First-principles data

LAK predicts that Pd₂Ni₂GeSi₃ in Pm, monoclinic (lattice fixed to that of Pt₂Pd₂GeSi₃) has a N(E) within ~0.2 eV of EF of 0.310 states/eV per atom.
PBE gives ZnSnPAs in I212121 (-2% biaxial strain in the (001) plane) a unit cell dimension a of 5.684 Å, a cell parameter along the b axis of 5.713 Å, a length of lattice vector c of 11.92 Å, a ρ_calc of 4.978 g/cc, an average nearest-neighbor distance ⟨dNN⟩ of 2.449 Å and a shortest bond length from Zn to its first coordination sphere of 2.382 Å.
PBEsol predicts that marcasite-type osmium diphosphide in Pnnm, orthorhombic (remark: doubtful) has a mean high-frequency relative permittivity of 17.98 and a directionally averaged long-wavelength refractive index of 4.240.
PBE gives AlGaP₂ in P4̄m2, tetragonal (pressurized to 1.5 GPa) an atomic volume of 20.5 Å³ per atom.
PBEsol+D3(BJ) predicts that a two-dimensional crystal of BiSb₃Te₆ has an E_vac − E_VBM of 5.04 eV.
PBEsol predicts that AlZn₄Sr₅ in P4/mmm, tetragonal has a N(E) within ~0.2 eV of EF of 0.664 states/eV per atom, a Hill-averaged shear modulus GH of 16.12 GPa, an E_Hill of 43.03 GPa, an elastic tensor component C11 of 51.01 GPa, an elastic tensor component C12 of 41.51 GPa and an elastic tensor component C13 of 37.30 GPa.
r2SCAN gives rubidium cadmium tribromide in P6₃mc, hexagonal (remark: doubtful) a hole conductivity effective mass (directional harmonic mean) of 0.970 m_e.
PET-OMAD-S (machine-learned potential) gives a two-dimensional crystal of BiSbTe₃ (strained -3% along both in-plane axes) an elastic strain energy of 10.26 meV/atom and an average in-plane stress σ2D (+ tensile, − compressive) of -1.799 N/m.
SevenNet-l3i5 (machine-learned potential) predicts that AsTaO4 in Pmn21 has an atomic volume of 13.5 Å³ per atom.
PBE predicts that GeSn₅N₈ in I4̄, tetragonal (remark: doubtful: the gap is so narrow that the bands may be inverted) has a hole conductivity effective mass (directional harmonic mean) of 1.706 m_e.
PBE gives a two-dimensional crystal of Mo₂SSe₃ (uniaxially strained by -1.5% along a shortest lattice vector) (remark: doubtful) an EA of 3.75 eV.
HSE06@PBE predicts that barium monoselenide in Fm3̄m, cubic (lattice fixed to that of BaTe) has a calculated smallest valence-to-conduction band gap at the same k-point of 3.045 eV. Measurements on unstrained BaSe (phase not stated) find a smallest direct gap of 3.66 eV (2 K, at X).
PBEsol gives Ir2PtNiGe4 in Pm a ρ_calc of 12.72 g/cc, an average nearest-neighbor distance ⟨dNN⟩ of 2.441 Å, a unit cell dimension a of 5.417 Å, a cell parameter along the b axis of 3.637 Å, a length of lattice vector c of 6.152 Å and a ∠(a, c) of the conventional cell of 90.24 deg.
rVV10 gives α-diarsenic tritelluride in C2/m, monoclinic an atomic volume of 30.4 Å³ per atom. Experimentally, As2Te3 (C2/m) has a volume of 28.45 Å³/atom (diffraction).
PBEsol gives half-Heusler PtTiGe in F4̄3m, cubic ((111) plane strained biaxially by +1%) a lowest optical phonon frequency at Γ (imaginary shown as negative) of 192.0 1/cm.
PET-OMat-S (machine-learned potential) predicts that GaAlPBi in Ima2 has a bulk elastic modulus of 51 GPa.
PET-OMat-S (machine-learned potential) predicts that In₄AsSb₃ in P4̄3m, cubic has an atomic volume of 34.7 Å³ per atom.
PET-OMat-S (machine-learned potential) gives Ga₅B₂N₇ in R3m, rhombohedral (remark: without LO-TO splitting) a maximum zone-center phonon frequency (no LO-TO splitting) of 1133 1/cm.
PBEsol predicts that full-Heusler AlFe₂Ta in Fm3̄m, cubic (remark: doubtful) has a lowest optical phonon frequency at Γ (imaginary shown as negative) of 215.4 1/cm.
rev-vdW-DF2 predicts that manganese selenophosphate in C2/m, monoclinic (lattice fixed to that of MnPS₃) has a magnetic moment of 0.00 Bohr magnetons per atom.
PET-MAD-S 1.6 (machine-learned potential) gives GaInAsSb in P3m1, trigonal ((0001) plane strained biaxially by -0.5%) an atomic volume of 28.6 Å³ per atom.
PBEsol predicts that Bi₄KO₆I in P6/mmm, hexagonal (remark: doubtful) has a hole conductivity effective mass (directional harmonic mean) of 1.581 m_e.
HSE03 predicts that half-Heusler NiHoSb has a calculated bandgap energy of 0.00 eV. In the lab, it shows a band gap of 0.15 eV (thermal activation gap).
PBEsol predicts that Ga5AlSb6 in Cm (+3.6% shear strain between [010] and [100]) has an elastic strain energy of 2.881 meV/atom and a shear stress component of 0.894 GPa.